Calculations on Sb substituting for Mg in MgO2 (Pa-3) (1 in 16) with sX-LDA yield a calculated width of the largest electronic gap close to EF of 2.737 eV, a calculated HOMO-LUMO gap of 0.000 eV, a net spin magnetization integrated over the cell of 1 μ_B and a maximum atom-resolved spin moment of 0.115 μ_B. Measurements on MgO2 (Pa-3) find an optical gap of 4.41 eV (nanostructure, UV-Vis absorption).

Calculations on NbMoO5 (P4/nmm) with PBEsol yield a DOS near EF (about ±0.4 eV) of 0.301 states/eV per atom.

Calculations on ordered LaAl0.5Ga0.5 (Cmcm) with HSE06 yield a calculated bandgap of 0.00 eV.

With HSE03, we obtain for the (111) surface plane of Ti3In (Pm-3m) (9.5 Å film) a DOS near EF (about ±0.2 eV) of 1.041 states/eV per atom.

With optB86b-vdW, we obtain for Sr2TiPd3As4 (P-4m2) (remark: doubtful: it includes the strain energy of another functional's geometry) a ΔHf of -0.84 eV/atom.

Calculations on VAlFe2 (F222) with r²SCAN (remark: doubtful) yield a D_calc of 6.258 g/cm^3, an avg. NN distance rNN of 2.493 angstrom, a mean separation ⟨d⟩ between aluminum and its 12 closest neighbors of 2.620 angstrom and a mean separation ⟨d⟩ between iron and its 12 closest neighbors of 2.620 angstrom.

Calculations on Ir4Sb3AsTe4 (P1) with HSE06 yield a mean separation ⟨d⟩ between antimony and its 4 closest neighbors of 2.657 angstrom.

With PBEsol, we obtain for the (100) surface plane of V5Al3 (I4/mmm) (5.5 Å film) a vacuum work function of 4.53 eV.

With PBEsol, we obtain for the (110) surface plane of Mg3Zn2In (P4/mmm) (9.2 Å film) a vacuum work function of 3.78 eV.

With TM, we obtain for the (010) surface plane of BaZnIn (C2/m) (10.0 Å film) a DOS near EF (about ±0.2 eV) of 0.692 states/eV per atom.

With HSE06, we obtain for the (110) surface plane of RbPS3 (Immm) (10.7 Å film) a surface energy of 0.06 J/m2.

Calculations on Ba8CaSe3Te6 (P31m) with PET-MAD-S 1.6 (machine-learned potential) yield a polycrystalline transverse sound velocity of 2.018 km s⁻¹ and a Debye temperature ΘD from the average sound velocity of 195.3 K.